DFT results

SnSi5C6 in No. 156 by PBE0 → computed widest gap near the Fermi level 2.331 eV, computed gap between filled and empty levels 2.331 eV
A-type lanthanum oxide by DFT-LDA → computed widest gap near the Fermi level 3.762 eV, computed gap between filled and empty levels 3.762 eV [measured: band gap = 5.4 eV]
LiCl (lithium chloride) in No. 166, S_{Cl}, 6.25% S doping, +1% biaxial strain in the (111) plane by HSE06@PBE → computed widest gap near the Fermi level 5.058 eV, computed gap between filled and empty levels 1.724 eV, net spin moment of the cell 1 μB, largest spin moment on one atom 0.406 μB [measured: undoped LiCl (rock-salt, Fm-3m): band gap = 9.5 eV (approximate)]
GaAl3N2P2 in Pm, neutral P vacancy (next to 4 Al), 32-atom cell by PBE+D3 → computed widest gap near the Fermi level 0.327 eV, computed gap between filled and empty levels 0.000 eV
tetragonal lead titanate, Sb_{Pb}, x_Sb = 12.5% by GGA-PBE → computed widest gap near the Fermi level 2.137 eV, computed gap between filled and empty levels 0.000 eV
ordered MoSe0.75Te1.25 in No. 8, neutral V_{Se} (site 2 of 3), 24-atom simulation cell by HSE06@PBE → computed widest gap near the Fermi level 0.532 eV, computed gap between filled and empty levels 0.532 eV
Mg4GeSiO8 in No. 156 by revPBE+D3 → computed widest gap near the Fermi level 4.205 eV, computed gap between filled and empty levels 4.205 eV
orthorhombic lanthanum scandate by r²SCAN → computed widest gap near the Fermi level 4.570 eV, computed gap between filled and empty levels 4.570 eV [measured: band gap = 6.0 eV (onset of optical conductivity)]
ordered Mg0.8Zn0.2O in No. 87, Al_{Zn}, on 1 of 4 sublattice sites by r²SCAN → computed widest gap near the Fermi level 3.670 eV, computed gap between filled and empty levels 0.000 eV
ordered WS0.5Se1.5 in No. 2, neutral Se_{S}, 24-atom simulation cell by PBE0@PBE → computed widest gap near the Fermi level 2.087 eV, computed gap between filled and empty levels 2.087 eV
2H-tungsten disulfide, neutral O_{i}, 24-atom simulation cell by HSE06@PBE → computed widest gap near the Fermi level 1.303 eV, computed gap between filled and empty levels 1.303 eV [measured: WS2 (layered van der Waals crystal, P63/mmc): band gap = 1.4 eV (300 K, ionic liquid-gated ambipolar transistor transfer curves)]
WMoP2Cl2 in No. 156, ε_biaxial = +2.25%, strain plane (0001) by r2SCAN+rVV10 → computed widest gap near the Fermi level 0.511 eV, computed gap between filled and empty levels 0.511 eV
Li4GeO4 (lithium orthogermanate) in No. 63, neutral V_{Ge}, 36-atom simulation cell by GGA-PBEsol → computed widest gap near the Fermi level 3.368 eV, computed gap between filled and empty levels 0.000 eV
CaIn2O4 (calcium indate) in No. 227, neutral O_{i}, 28-atom simulation cell by PBE0@PBE → computed widest gap near the Fermi level 4.196 eV, computed gap between filled and empty levels 4.196 eV [measured: undoped CaIn2O4 (orthorhombic, Pnma): band gap = 3.88 eV (powder, diffuse reflectance)]
ordered W0.5Mo0.5O2 in No. 187, neutral O_{i}, 24-atom simulation cell by HSE06@PBE → computed widest gap near the Fermi level 1.347 eV, computed gap between filled and empty levels 1.347 eV
Al2O3 in R3m, Si substituting for Al (6-fold site), 1 in 14 by DFT-LDA → computed widest gap near the Fermi level 3.925 eV, computed gap between filled and empty levels 0.000 eV [measured: undoped Al2O3 (phase not stated): band gap = 8.7 eV]
3R-copper aluminum oxide by HSE → computed widest gap near the Fermi level 3.585 eV, computed gap between filled and empty levels 3.585 eV
HfZr3SSe7 in P3m1, neutral Hf-on-Zr antisite (site 1 of 3), 36-atom cell by r2SCAN+rVV10 → computed widest gap near the Fermi level 0.434 eV, computed gap between filled and empty levels 0.434 eV
GaAlO3 in P1 by GGA-PBE → computed widest gap near the Fermi level 2.997 eV, computed gap between filled and empty levels 2.997 eV [measured: GaAlO3 (alloy, R-3c): band gap = 6.45 eV (film, XPS energy-loss onset)]
Zn2STe in P-4m2, neutral Te vacancy, 32-atom cell by HSE06@PBE → computed widest gap near the Fermi level 1.999 eV, computed gap between filled and empty levels 1.999 eV [measured: undoped ZnS0.5Te0.5 (alloy): band gap = 2.36 eV]
ScAl3O6 in R3, neutral Al vacancy (site 3 of 3), 40-atom cell by DFT-LDA → computed widest gap near the Fermi level 4.914 eV, computed gap between filled and empty levels 0.000 eV
potassium silver telluride (KAgTe) in No. 129 by HSE → computed widest gap near the Fermi level 1.662 eV, computed gap between filled and empty levels 1.662 eV
indium gallium aluminum arsenide (InGaAlAs3) in No. 44, Se_{As} (next to 2 Al and 2 In), x_Se = 16.7% by r²SCAN → computed widest gap near the Fermi level 0.661 eV, computed gap between filled and empty levels 0.000 eV
alpha-cadmium sulfate in No. 31 by r2SCANh → computed widest gap near the Fermi level 4.682 eV, computed gap between filled and empty levels 4.682 eV
greenockite (cadmium sulfide) by HSE → computed widest gap near the Fermi level 2.275 eV, computed gap between filled and empty levels 2.275 eV [measured: band gap = 2.42 eV (wurtzite, at Γ)]
Ga3P2As in No. 8 by HSE → computed widest gap near the Fermi level 2.138 eV, computed gap between filled and empty levels 2.138 eV
Ga3AlO6 in Cm by HSE06@PBE → computed widest gap near the Fermi level 4.491 eV, computed gap between filled and empty levels 4.491 eV [measured: Al0.5Ga1.5O3 (alloy, monoclinic beta, C2/m): band gap = 5.15 eV (film, XPS energy loss onset)]
ordered MoSe0.5Te1.5 in No. 11 by rev-vdW-DF2 → computed widest gap near the Fermi level 0.623 eV, computed gap between filled and empty levels 0.623 eV
RbAlHf2S5O in Cm by PBE0@PBE → computed widest gap near the Fermi level 2.666 eV, computed gap between filled and empty levels 2.666 eV
Ga2Al5As5Sb2 in No. 8 by PBEsol+D3(BJ) → computed widest gap near the Fermi level 0.335 eV, computed gap between filled and empty levels 0.335 eV
ZrSiC2 in P3m1, Bi substituting for Si (site 3 of 3), 1 in 9 by GGA-PBE → computed widest gap near the Fermi level 0.789 eV, computed gap between filled and empty levels 0.000 eV
MgZn4Se3Te2 in No. 8, neutral V_{Se} (next to 2 Mg and 2 Zn), 30-atom simulation cell by optB88-vdW → computed widest gap near the Fermi level 1.369 eV, computed gap between filled and empty levels 1.369 eV